First-principles data

compound, symmetry, case, theory, remark, result, experimental value
S1 Se1 W1, "P-3m1, no. 164", "-2.4% (0001) biaxial strain, out-of-plane dimension fixed", HSE06+D3(BJ), -, calculated smallest direct gap 2.500 eV, "S1 Se1 W1 (alloy, P63/mmc): optical gap 1.77 eV (1 layer, micro-photoluminescence peak)"
In1 Ni6 Sb1, "P-6m2, no. 187", -, PET-OMat-S (machine-learned potential), -, formation energy -0.11 eV per atom, -
C1 N1 Zr3, "R-3, no. 148", -, PBEsol+SOC, -, density of states within about 0.2 eV of the Fermi level 0.742 states/eV per atom, -
Cd1 Co1 Ni1 Pb1, "F-43m, no. 216", -, SevenNet-0 (machine-learned potential), -, volume 16.3 Å³ per atom, -
Co1 Rh3, "Pm-3m, no. 221", -, TPSS, -, density of states within about 0.2 eV of the Fermi level 1.321 states/eV per atom; mean Fermi velocity 3.770 10⁵ m/s; spin polarisation near the Fermi level -16.41 %; largest spin moment on one atom 1.947 μB, -
MgO2, Immm, -, MS2, -, volume 9.5 Å³ per atom, -
AsSeBr, P63mc, -, rev-vdW-DF2, -, formation energy -0.40 eV per atom, -
Pt2 V1, "Cmcm, no. 63", -, BLYP, -, density of states within about 0.2 eV of the Fermi level 0.922 states/eV per atom, -
gahnite (zinc aluminate), -, -3% equibiaxial strain in (110), r2SCAN+D3(BJ)-ATM, -, calculated band gap 4.85 eV, -
Ga1 Nb6 Ni1, "Pm-3, no. 200", -, HSE03, -, calculated band gap 0.00 eV, -
Hg3 Mg1 O4, "Cmcm, no. 63", -, MACE-MPA-0 (machine-learned potential), doubtful: it relaxed to a cell whose proportions differ from the given one's by over 8%, lowest optical phonon at the zone centre (negative if imaginary) 20.70 cm⁻¹, -
Mo1 V1, "P4/nmm, no. 129", -, revTPSS, -, volume 14.2 Å³ per atom, -
Ca1 Ni4 O8, "R-3m, no. 166", +0.5% equibiaxial strain in (0001), LDA, -, density of states within about 0.4 eV of the Fermi level 0.549 states/eV per atom; spin polarisation near the Fermi level 22.49 %; largest spin moment on one atom 1.338 μB, -
Ba2CuNiGe6, Amm2, -, HISS+SOC, -, volume 20.5 Å³ per atom, -
Pb2 S1 Sb2 Te4, "R3m, no. 160", -, LDA, -, elastic constant C13 27.50 GPa; elastic constant C33 50.68 GPa; elastic constant C44 4.33 GPa; Poisson's ratio (Hill average) 0.381, -
Al2 As3 In3 P2, "R3m, no. 160", -, PBE0-1/3, -, calculated band gap 2.51 eV, -
Cd2 Se1 Te2 Zn1, "I-4m2, no. 119", under +1.2% shear between [001] and [100], PET-OMat-S+D3(BJ) (machine-learned potential), -, lowest optical phonon at the zone centre (negative if imaginary) 35.26 cm⁻¹, -
α-elemental tin, "Fd-3m, no. 227", uniaxial [001] strain of -0.8%, GFN1-xTB (tight binding), -, "energy relative to the unstrained cell 0.248 meV/atom; uniaxial stress, positive in tension -0.273 GPa", -
Ca1 Cd1 Cl2 F2, "P2/m, no. 10", -, SevenNet-0+D3(BJ) (machine-learned potential), -, volume 20.0 Å³ per atom, -
Li2PtH6, Fm-3m, "+3.6% biaxial strain in the (001) plane, other dimensions held", PBEsol, -, lowest optical phonon at the zone centre (negative if imaginary) 129.3 cm⁻¹; mean electronic relative permittivity 4.196; long-wavelength refractive index (mean over directions) 2.048; birefringence (extraordinary less ordinary index) -0.001, -
Pb1 S1 Se1 Sn1, "R3m, no. 160", +0.8% equibiaxial strain in (0001), r2SCAN, -, volume 27.2 Å³ per atom, -
As1 Br1 Cl5 Cs2 Na1, "I4mm, no. 107", -, r2SCAN, -, mean electron effective mass 0.55 electron masses, -
Cd1 Mg1 S3 Zn1, "P1, no. 1", -, MACE-MPA-0+D3(BJ) (machine-learned potential), -, lowest optical phonon at the zone centre (negative if imaginary) 51.13 cm⁻¹, -
dicalcium cuprate, "Immm, no. 71", -, CHGNet 0.3.0 (machine-learned potential), without LO-TO splitting, highest zone-center phonon frequency 600 cm⁻¹, "highest zone-centre phonon 670 cm⁻¹ (powder, FTIR transmission)"
Rb2TeBr5Cl, I4, -, r2SCAN, doubtful, hole mass (harmonic mean over directions) 1.501 m_e, -
C2 Ga1 Hf4 In1, "P-6m2, no. 187", -, PBEsol, -, resistivity at 300 K 14.9 μΩ cm, -
ZnY2ScN, P4/mmm, -, HSE06, -, volume 20.1 Å³ per atom, -
NaGeNO, Pmmn, -, PBEsol, -, volume 10.3 Å³ per atom, -
Bi2 Cd1 Si1, "I-42d, no. 122", -, PBEsol, -, lowest optical phonon at the zone centre (negative if imaginary) 11.75 cm⁻¹, -
Al1 Ba2 Br1 O3, "P4/nmm, no. 129", -, r2SCAN+D3(BJ), -, calculated band gap 3.61 eV, -
epsilon1-tricopper germanide, -, +2% equibiaxial strain in (010), LDA, -, calculated band gap 0.00 eV, -
In2 S2 Te1, "R3m, no. 160", -, r2SCAN+SOC, doubtful: it includes the strain energy of another functional's geometry, formation energy -0.56 eV per atom, -